[PET-OMat-S (machine-learned potential)] NbZrHf2O8 (Amm2), -0.75% uniaxial deformation along [100]: V/N = 11.2 A^3/atom
[DFT (PBEsol)] hexagonal dipalladium silicide, +2.4% uniaxial deformation along [1-100]: V/N = 13.9 A^3/atom [measured: unstrained Pd2Si (P-62m): volume 13.94 Å³/atom (diffraction)]
[DFT (r2SCAN)] zinc-blende ZnS (F-43m): V/N = 19.6 A^3/atom [measured: volume 20.51 Å³/atom (diffraction)]
[DFT (r2SCAN)] ordered W0.25Mo0.75N (C2/m), biaxial ε∥ = -2.4%, (100) plane: V/N = 9.7 A^3/atom
[DFT (PBEsol)] Fe2SSe (P-6m2), at 2 GPa: V/N = 12.5 A^3/atom
[DFT (r2SCAN)] InBSb2 (R3m): V/N = 26.3 A^3/atom
[DFT (PBEsol)] CuCo (Pmm2), biaxial ε∥ = +1.5%, (001) plane: V/N = 11.1 A^3/atom
[DFT (PBE)] ordered Zr0.5Ti0.5O2 (Cmmm), biaxial ε∥ = +1.6%, (100) plane: V/N = 12.2 A^3/atom
[MACE-MPA-0 (machine-learned potential)] ordered Hf0.5Ti0.5O2 (P-4m2), under an applied pressure of 6 GPa: V/N = 10.3 A^3/atom
[DFT (PBE)] nickel trialuminide (NiAl3) (R-3m), +1.5% uniaxial deformation along [0001]: V/N = 14.6 A^3/atom
[DFT (PBEsol)] Ta3CN2 (Amm2): V/N = 11.5 A^3/atom
[PBEsol+D3(BJ)] CsCl-type caesium iodide, under an applied pressure of 1.5 GPa: V/N = 39.5 A^3/atom [measured: CsI (Pm-3m) at ambient pressure: volume 47.62 Å³/atom (diffraction)]
[DFT (LDA)] TaVSi2 (Pmmm): V/N = 13.8 A^3/atom
[DFT (PBE)] WC-type NbN (P-6m2): V/N = 11.0 A^3/atom [measured: volume 10.44 Å³/atom (diffraction)]
[PET-OMat-S+D3(BJ) (machine-learned potential)] BT2 (BaTi2O5) (C2), biaxial ε∥ = -1.2%, (100) plane: V/N = 12.7 A^3/atom [measured: unstrained BaTi2O5 (C2): volume 12.70 Å³/atom (293 K, diffraction)]
[DFT (PBEsol)] GST-124 (GeSb2Te4) (I-4m2): V/N = 30.7 A^3/atom